Simulation summary

- Zn2TaN3 (R-3m): HSE06 hybrid DFT calculated direct gap Eg^dir 1.42 eV, density 8.42 g/cm3, ΔE vs. competing phases 103 meV per atom
- Sr2LuTaN4 (P2/m): HSE06 hybrid DFT calculated direct gap Eg^dir 0.54 eV, density 8.56 g/cm3, ΔE vs. competing phases 171 meV per atom
- Lu3RhO6 (R-3): HSE06 hybrid DFT calculated direct gap Eg^dir 3.89 eV
- Li5BiS4 (R-3m): HSE06 hybrid DFT calculated direct gap Eg^dir 2.15 eV
- ordered RbAlSe1.5S0.5 (C2): HSEsol calculated direct gap Eg^dir 3.10 eV, density 3.60 g/cm3, ΔE vs. competing phases 73 meV per atom
- Rb2P2S6 (Immm): HSE06 hybrid DFT calculated direct gap Eg^dir 2.76 eV
- HgSO4 (C2/c): r2SCANh calculated direct gap Eg^dir 3.92 eV, density 6.21 g/cm3 [measured: HgSO4 (orthorhombic, Pmn21): density 6.47 g/cm³ (298 K)]
- Rb2PtI4 (P4/mmm): HSE06 hybrid DFT calculated direct gap Eg^dir 2.53 eV, density 4.35 g/cm3, ΔE vs. competing phases -9 meV per atom
- Rb2PdH4 (P4_2/mnm): HSE06 hybrid DFT calculated direct gap Eg^dir 4.33 eV, density 3.11 g/cm3, ΔE vs. competing phases -45 meV per atom
- CaCd2AsP (P3m1): HSEsol calculated direct gap Eg^dir 1.23 eV, density 5.44 g/cm3, ΔE vs. competing phases 4 meV per atom
- Cu2CoO3 (Pmmn): r2SCAN+U calculated direct gap Eg^dir 1.23 eV [measured: Cu2CoO3 (Pmmn): band gap 1.34 eV (nanostructure, diffuse reflectance)]
- Cs2In2Br5Cl (I4mm): HSE06 hybrid DFT calculated direct gap Eg^dir 1.99 eV